With GLLB-SC, we obtain for cubic BeTe in F-43m, cubic (at 2 GPa) a calculated energy gap of 2.94 eV. Experiment gives BeTe (zincblende, F-43m) at ambient pressure a band gap of 2.7 eV.
With DFT-r2SCAN, we obtain for tetragonal RbN2 in I4/mmm, tetragonal (on the lattice of RbO2) a calculated energy gap of 0.00 eV.
Calculations on hexagonal Nb2ZrC in P63/mmc, hexagonal (on the lattice of Nb2InC) with DFT-r2SCAN yield a calculated energy gap of 0.00 eV.
Calculations on rock salt NaBr in Fm-3m, cubic (-1.5% biaxial strain in the (110) plane) with DFT-HSE06 yield a calculated energy gap of 5.29 eV. When unstrained NaBr (Fm-3m) is measured, the band gap is 7.1 eV.
With DFT (LDA), we obtain for tetragonal InAlP2 in P-4m2, tetragonal a calculated energy gap of 1.48 eV. Measurements on Al0.5In0.5P (alloy, F-43m) find a smallest direct gap of 2.61 eV (film, 6e+17 carriers per cm³, p-type cladding layer in laser structure, photoreflectance).
With DFT (LDA), we obtain for hexagonal BaSn5 in P6/mmm, hexagonal a calculated energy gap of 0.00 eV. In experiments on it, the band gap is 0 eV (hP6-BaSn5 type, a metal, no gap).
With DFT-PBE, we obtain for ZrWAlC in P63mc (on the lattice of NbWAlC) a calculated energy gap of 0.00 eV.
Calculations on AlSb in F-43m (at 4 GPa) with GW (G₀W₀@PBE) yield a calculated energy gap of 1.61 eV. In experiments on AlSb (F-43m) at ambient pressure, the band gap is 1.6 eV (300 K).
With DFT-PBE, we obtain for 2H-CuInO2 in P63/mmc (at 8 GPa) a calculated energy gap of 0.55 eV.
With DFT-PBE, we obtain for rock-salt CaSe in Fm-3m a calculated energy gap of 2.08 eV. Experiment gives it a band gap of 3.85 eV (NaCl structure, 2 K, indirect, X-Gamma).
With DFT-HSE06, we obtain for BaAlGeH in P3m1 (at 8 GPa) a calculated energy gap of 1.12 eV.
With DFT-r2SCAN, we obtain for wurtzite AlN in P63mc (-1.2% uniaxial strain along [1-100]) a calculated energy gap of 5.03 eV. Measurements on unstrained AlN (P63mc) find a band gap of 6.1 eV (direct).